Computed values

Sr2NiAl2Ga in P-6m2
functional: MACE-MPA-0 (machine-learned potential)
remark: without LO-TO splitting
highest phonon wavenumber at q = 0 (without LO–TO splitting): 289 1/cm

W2IrRh in Cmmm
functional: GGA-PBEsol
remark: without LO-TO splitting
highest phonon wavenumber at q = 0 (without LO–TO splitting): 224 1/cm

SbSeCl in C2/m, No. 12
functional: r²SCAN+D3(BJ)
remark: without LO-TO splitting
highest phonon wavenumber at q = 0 (without LO–TO splitting): 230 1/cm

Ti₄C₂SbAs in P6̄m2, No. 187
functional: PET-OMat-S (machine-learned potential)
remark: without LO-TO splitting
highest phonon wavenumber at q = 0 (without LO–TO splitting): 562 1/cm

GeF₄ in I4̄3m, No. 217, P = 6 GPa
functional: rVV10
remark: without LO-TO splitting
highest phonon wavenumber at q = 0 (without LO–TO splitting): 720 1/cm

KLiZrF₆ in P312, No. 149
functional: HSE
remark: without LO-TO splitting
highest phonon wavenumber at q = 0 (without LO–TO splitting): 582 1/cm

TiMo3S6Te2 in P3m1, +1.5% biaxial strain in the (0001) plane
functional: rVV10
remark: without LO-TO splitting
highest phonon wavenumber at q = 0 (without LO–TO splitting): 402 1/cm

ZrReSe3Te in P3m1, at 4 GPa
functional: r²SCAN+rVV10
remark: without LO-TO splitting
highest phonon wavenumber at q = 0 (without LO–TO splitting): 285 1/cm

GaAl₃N₃P in Amm2, No. 38
functional: PET-OMat-S+D3(BJ) (machine-learned potential)
remark: without LO-TO splitting
highest phonon wavenumber at q = 0 (without LO–TO splitting): 614 1/cm

In5AlP4As2 in P3m1, +2.4% biaxial strain in the (0001) plane, other dimensions held
functional: GGA-PBEsol
remark: without LO-TO splitting
highest phonon wavenumber at q = 0 (without LO–TO splitting): 405 1/cm

Ga₆AsSb₅ in P3m1, No. 156
functional: PET-OMAD-S (machine-learned potential)
remark: without LO-TO splitting
highest phonon wavenumber at q = 0 (without LO–TO splitting): 243 1/cm

Co2AlGe2 in P-3m1, -2% biaxial strain in the (0001) plane
functional: PET-OMat-S (machine-learned potential)
remark: without LO-TO splitting
highest phonon wavenumber at q = 0 (without LO–TO splitting): 369 1/cm

WPt₃Zn₂ in P4/mmm, No. 123
functional: PET-OMat-S (machine-learned potential)
remark: without LO-TO splitting
highest phonon wavenumber at q = 0 (without LO–TO splitting): 197 1/cm

B20 NiSi
functional: GGA-PBEsol
remark: without LO-TO splitting
highest phonon wavenumber at q = 0 (without LO–TO splitting): 385 1/cm
expt.: NiSi (Pnma): highest zone-centre phonon = 398 cm⁻¹ (film, Raman scattering at room temperature)

HgZn₄Se₂Te₃ in R3m, No. 160, uniaxial strain ε = +1.2% along [112̄0]
functional: GGA-PBEsol
remark: without LO-TO splitting
highest phonon wavenumber at q = 0 (without LO–TO splitting): 215 1/cm

Ti₂Ru₃Al in P4/mmm, No. 123, (001) in-plane biaxial strain of +3.6%
functional: SevenNet-l3i5 (machine-learned potential)
remark: without LO-TO splitting
highest phonon wavenumber at q = 0 (without LO–TO splitting): 379 1/cm

MgHfSiO₅ in Cc, No. 9, in the unit cell of MgTiSiO₅
functional: GGA-PBEsol
remark: without LO-TO splitting
highest phonon wavenumber at q = 0 (without LO–TO splitting): 1032 1/cm

Ti₄Zn in I4/mmm, No. 139, (100) in-plane biaxial strain of +1.2%
functional: HSE
remark: without LO-TO splitting
highest phonon wavenumber at q = 0 (without LO–TO splitting): 266 1/cm

ZnPdNiIn in F-43m
functional: GGA-PBEsol
remark: without LO-TO splitting
highest phonon wavenumber at q = 0 (without LO–TO splitting): 192 1/cm

YAuP in P-6m2
functional: SevenNet-0 (machine-learned potential)
remark: without LO-TO splitting
highest phonon wavenumber at q = 0 (without LO–TO splitting): 283 1/cm

YPdAs in F-43m
functional: GGA-PBEsol
remark: without LO-TO splitting
highest phonon wavenumber at q = 0 (without LO–TO splitting): 191 1/cm

VNb in Fd3̄m, No. 227, in the unit cell of TaNb
functional: GGA-PBEsol
remark: without LO-TO splitting
highest phonon wavenumber at q = 0 (without LO–TO splitting): 179 1/cm

GaBrCl₂ in P1, No. 1
functional: rVV10
remark: without LO-TO splitting
highest phonon wavenumber at q = 0 (without LO–TO splitting): 277 1/cm

ScNbMoGa in P4mm, No. 99
functional: HISS
remark: without LO-TO splitting
highest phonon wavenumber at q = 0 (without LO–TO splitting): 293 1/cm

SnSi2 in I41/amd
functional: GGA-PBEsol
remark: without LO-TO splitting
highest phonon wavenumber at q = 0 (without LO–TO splitting): 434 1/cm

LuHAt₂ in P6₃/mmc, No. 194, P = 1 GPa
functional: HSE06+D3
remark: without LO-TO splitting
highest phonon wavenumber at q = 0 (without LO–TO splitting): 878 1/cm

TiNi4Cu in F-43m
functional: GGA-PBEsol
remark: without LO-TO splitting
highest phonon wavenumber at q = 0 (without LO–TO splitting): 455 1/cm

hexagonal MoP, uniaxial strain ε = +2.4% along [11̄00]
functional: DFT-LDA
remark: without LO-TO splitting
highest phonon wavenumber at q = 0 (without LO–TO splitting): 419 1/cm
expt.: unstrained MoP (P-6m2): highest zone-centre phonon = 409 cm⁻¹ (single crystal, Raman at room temperature)

Pd4Ga in Cmmm, on the lattice of Pd4Si
functional: HSE
remark: without LO-TO splitting
highest phonon wavenumber at q = 0 (without LO–TO splitting): 264 1/cm

K₂ThPbSeS₃ in Pm, No. 6
functional: r²SCAN
remark: without LO-TO splitting
highest phonon wavenumber at q = 0 (without LO–TO splitting): 273 1/cm

Mo₂IrSi₃ in P4/mmm, No. 123, (110) in-plane biaxial strain of +2%
functional: r²SCAN
remark: without LO-TO splitting
highest phonon wavenumber at q = 0 (without LO–TO splitting): 361 1/cm

β-BeO, (110) in-plane biaxial strain of +4.5%
functional: GGA-PBEsol
remark: without LO-TO splitting
highest phonon wavenumber at q = 0 (without LO–TO splitting): 909 1/cm
expt.: unstrained BeO (bromellite, P63mc): highest zone-centre phonon = 1097 cm⁻¹ (Raman)